We ran VASP (PBE) on the HKMG stack (TiC gate, 1.8 nm HfO$_{2}$ HK, 0.74 nm SiO$_{2}$ IL, O plane containing 1 N) and found that its threshold voltage is -0.352 V, its sheet carrier concentration in the channel is 16.7 10¹²/cm² and its effective work function is 3.85 eV.
When V$_{2}$B$_{3}$ (space group #63) is calculated with r2SCAN meta-GGA, the V/N is 8.2 Å³ per atom. Measurements on it find a volume of 8.41 Å³/atom (diffraction).
We ran r2SCAN meta-GGA on Pb$_{2}$(SO$_{3}$)(SO$_{4}$) (space group #6) and found that its density ρ is 6.07 g/cc, its decomposition energy (negative if stable) is 72 meV atom⁻¹ and its E$_{coh}$ is 4.33 eV/atom.
When ordered PdIn$_{0.5}$Al$_{0.5}$ (space group #4) is calculated with r2SCAN meta-GGA, the net magnetic moment μ is 0.00 μB/atom.
We ran HSE06+D3 on BiCl3 (space group P-3) and found that its net magnetic moment μ is 0.00 μB/atom.
When In2O3: In2O3 with 2 Sn added and 3 In removed, in charge state −1, structure 4584dd is calculated with our DFT code (PBEsol), the net change in energy since the start is -0.39 eV.
When Ga-doped Ge (10^20.15 cm⁻³) grown at 900 °C is calculated with our DFT code (r²SCAN) (remark: an upper limit), the log10 of the compensating charge concentration in cm⁻³ is 12.
When pyrochlore thulium stannate is calculated with r2SCAN meta-GGA, the density ρ is 8.37 g/cc and the decomposition energy (negative if stable) is -32 meV atom⁻¹.